Calculated properties

| Formula | Space group | System | experimental value | Method | Remark | Result |
|---|---|---|---|---|---|---|
| BaPdNiAl | R3m | - | - | DFT-r2SCAN | - | ρ_0λ along c 44.49 10⁻¹⁶ Ω m² |
| Zr2SnPtS8 | P3m1 | - | - | r2SCAN+rVV10 | - | hole eff. mass (directional harmonic avg.) 1.980 m_0 |
| rock-salt cadmium sulfide | - | (001) biaxial strain, ε = +1% | unstrained CdS (P63mc): electron mobility = 250 cm²/(V s) (295 K), hole mobility = 0.005 m²/(V s) (300 K, pure) | PBEsol on HSE06 bands with spin–orbit coupling | doubtful | directionally averaged electron mobility at room temperature 182.5 cm² V⁻¹ s⁻¹; average electron mobility μ_e parallel to the strain plane at room temperature 200.3 cm² V⁻¹ s⁻¹; μ_n (300 K, normal to strain plane) 146.9 cm² V⁻¹ s⁻¹; orientation-averaged mobility of holes at room temperature 26.88 cm² V⁻¹ s⁻¹; mean mobility of holes parallel to the strained plane at room temperature 19.76 cm² V⁻¹ s⁻¹; 300 K hole mobility in the direction normal to the strained plane 41.11 cm² V⁻¹ s⁻¹ |
| ordered Zn0.5Cd0.5SnP1.5As0.5 | P1 | (001) biaxial strain, ε = -1% | - | DFT-HSE06 | - | lowest optical phonon frequency at Γ (imaginary shown as negative) 66.81 cm-1 |
| zinc diphosphide (ZnP2) | Pna2_1 | - | - | HSEsol+SOC | without LO-TO splitting | highest Γ-point phonon frequency 495 cm-1 |
| NaCaCdInBr6 | R3 | - | - | MACE-MPA-0 (machine-learned potential) | - | incompressibility 21 GPa |
| CsRbSrCaAs2 | Pmm2 | - | - | DFT-r2SCAN | - | one-third of the trace of the high-frequency dielectric tensor 5.366; direction-averaged n(0) 2.317 |
| Hf4AgZnN2 | P-6m2 | - | - | PET-MAD-S 1.6 (machine-learned potential) | - | E_f -0.99 eV atom⁻¹ |
| PtCoO2 | R-3m | -1.2% biaxial strain in the (0001) plane | - | DFT-PBEsol | doubtful: the average over energy may be far from the value at the Fermi level itself, and can even change the other way | near-Fermi-level density of states (DOS, window half-width ≈ 0.2 eV) 0.195 states/eV per atom |
| NbAgCo4 | F-43m | - | - | DFT-HSE06 | - | near-Fermi-level density of states (DOS, window half-width ≈ 0.2 eV) 0.596 states/eV per atom; spin polarization P close to the Fermi level -52.42 %; highest spin moment of any atom 2.025 Bohr magnetons |
| PtAgCu | P3m1 | - | - | SevenNet-l3i5 (machine-learned potential) | - | elastic stiffness c44 29.49 GPa; VRH Poisson's ratio 0.378; aggregate compressional wave velocity V_P 4.187 km/s; polycrystalline shear wave velocity 1.854 km/s; Debye temperature (elastic) 251.2 K |
| WCu2Al | P4/mmm | - | - | DFT (LDA) | - | atomic volume 12.6 A^3/atom |